First-principles data

Within r²SCAN+rVV10, Sm3RuGa3 [C2/m] is found to have a density ρ of 8.02 g/cm³, an energy above the convex hull of competing phases of 17 meV per atom and a DOS at EF of 0.60 per eV per atom. Within DD-RSH-CAM with spin-orbit coupling, Ag2ZnIn2S5 [C2221, #20] is found to have a calculated DD-RSH-CAM minimum direct gap minus fundamental gap of 0.00 eV. CeMgPd [P-62m, #189] was studied in r²SCAN+rVV10, where its volume per atom equals 22.9 Å³/atom. Experiment gives it a volume of 23.25 Å³/atom (diffraction). Y4CoGa3 [Pmm2, #25] was studied in r²SCAN, where its elongation of the Wulff polyhedron equals 1.06, its equilibrium crystal shape (ECS) flatness equals 1.26, its area fraction of the dominant facet family in the Wulff shape equals 41 %, its average surface energy of the equilibrium crystal shape equals 1.08 J m-2, its E_f of a 5 nm nanoparticle equals -0.336 eV atom⁻¹ and its equilibrium crystal shape (ECS) sphericity Ψ equals 0.90. Within r²SCAN, CaPd2Ge2 [I4/mmm] is found to have a formation enthalpy of -0.73 eV atom⁻¹. Rh3PtH [Pm-3m] was studied in r²SCAN, where its formation enthalpy equals 0.03 eV atom⁻¹. Within r²SCAN, the C interstitial (C_i) in MnCo2 [P-3m1, #164] is found to have a C binding energy (one added atom) of -1.21 eV, a relaxation volume of one C interstitial of 6.6 Å³ and a change in total magnetization of the cell upon insertion of one C atom of -1.06 μB. LiGe2N3 [Cmc21, #36] was studied in r²SCAN, where its density ρ equals 4.86 g/cm³, its energy above the convex hull of competing phases equals -120 meV per atom and its cohesive energy Ec equals 4.40 eV atom⁻¹. Ca7Sn4VSe16 [C2/m, #12] was studied in HSEsol, where its density ρ equals 4.54 g/cm³ and its energy above the convex hull of competing phases equals 46 meV per atom. Within r²SCAN, interstitial N in Y3IrO [Cmcm] (remark: with one O atom pushed out of its site) is found to have a relaxation volume of one N interstitial of 8.5 Å³. Within r²SCAN+rVV10, the (11-23) surface plane of Sc3TiO6 [R-3, #148] (remark: may be polar) is found to have a surface energy σ of 1.57 J m-2. Within rev-vdW-DF2, NaZr3Te6 [P-31m, #162] is found to have a density ρ of 5.61 g/cm³, an energy above the convex hull of competing phases of 6 meV per atom and a DOS at EF of 0.41 per eV per atom. Within r²SCAN, Sc2HfO5 [Cmcm, #63] is found to have an elongation of the Wulff polyhedron of 1.16, an equilibrium crystal shape (ECS) flatness of 1.04, an area fraction of the dominant facet family in the Wulff shape of 44 %, an average surface energy of the equilibrium crystal shape of 1.13 J m-2, an E_f of a 5 nm nanoparticle of -3.692 eV atom⁻¹ and an equilibrium crystal shape (ECS) sphericity Ψ of 0.875. Within r²SCAN, the (121) surface plane of BaGa2As2 [P21/c, #14] (remark: on (121), C next to Ga, H to As) is found to have an energy of dissociatively adsorbed CH4 with adjacent fragments, using the r²SCAN functional of 0.58 eV. chalcopyrite ZnSiSb2 was studied in r²SCAN+rVV10, where its modulus of rigidity (G) equals 35 GPa and its modulus of elasticity equals 88 GPa. Within r²SCAN, the (001) surface plane of Pr4Ni3Zn [Pmm2, #25] is found to have a molecular NH3 adsorption energy (DFT, r2SCAN) of -0.68 eV. CuInSiS4 [I-4, #82] was studied in the study of doping limits (r²SCAN+rVV10, against HSE06's band edges), where its n-type doping limit below the conduction band minimum equals 0.81 eV and its p-type Fermi level limit above Ev equals 0.57 eV. TlCa2Cl5 [P21/c, #14] was studied in optB88-vdW, where its formation enthalpy equals -2.35 eV atom⁻¹. CsPrCdTe3 [Cmcm] was studied in HSE06+D3 (remark: 4f levels left out), where its calculated bandgap equals 1.98 eV. Within an optimally tuned hybrid (PBE-based, with a spin-orbit correction), Na2Nb4O11 [Cc, #9] is found to have a calculated difference between the minimum direct gap and the fundamental gap with the optimally tuned hybrid functional of 0.18 eV. The (100) surface plane of Ge3P4 [P-43m, #215] was studied in band alignment (HSE06, as a correction to r²SCAN+rVV10), where its lowest barrier to carrier injection from silicon with the HSE06 hybrid functional equals -0.35 eV, its hole barrier height from Si (HSE06, most stable facet) equals -0.07 eV and its HSE06 conduction band offset at the most stable surface relative to Si equals -0.35 eV. Within r²SCAN+rVV10, LaMg2Bi2 [P-3m1, #164] is found to have an elongation of the Wulff polyhedron of 1, an equilibrium crystal shape (ECS) flatness of 1.009, an area fraction of the dominant facet family in the Wulff shape of 38 %, an average surface energy of the equilibrium crystal shape of 0.57 J m-2, an E_f of a 5 nm nanoparticle of -0.504 eV atom⁻¹ and an equilibrium crystal shape (ECS) sphericity Ψ of 0.95. Li3Pd5 [Cmmm, #65] was studied in r²SCAN, where its volume per atom equals 14.0 Å³/atom. Sr2GaTaO6 [I4/m, #87] was studied in r²SCAN+rVV10, where its formation enthalpy equals -3.12 eV atom⁻¹. RuNb7Si8O32 [I-42m] was studied in GGA-PBEsol, where its density ρ equals 4.86 g/cm³, its energy above the convex hull of competing phases equals 211 meV per atom and its DOS at EF equals 0.16 per eV per atom. The (110) surface plane of ScCu4Ag [F-43m, #216] was studied in r²SCAN, where its surface energy σ equals 1.70 J m-2. Within r²SCAN, Ba2Sc2O5 [C2/m, #12] is found to have a volume per atom of 16.5 Å³/atom. Within r²SCAN, Bi15FeV16O64 [I-4m2] is found to have a formation enthalpy of -2.10 eV atom⁻¹. theta-Ni2Si [P63/mmc, #194] was studied in r²SCAN, where its formation enthalpy equals -0.47 eV atom⁻¹. Experimentally, Ni2Si (anti-PbCl2 type, low-temperature form, Pnma) has a formation enthalpy of -132 kJ/mol (298 K). Within r²SCAN, the (211) surface plane of Rb2Pt(CN)4 [Imma, #74] is found to have an E_vac − E_VBM of 6.16 eV. Within r²SCAN+rVV10, PdIn2 [Fm-3m, #225] is found to have a volume per atom of 21.4 Å³/atom. Within r²SCAN+U, AgCoPO4 [P-1] is found to have a magnetic moment of 0.00 μB/atom.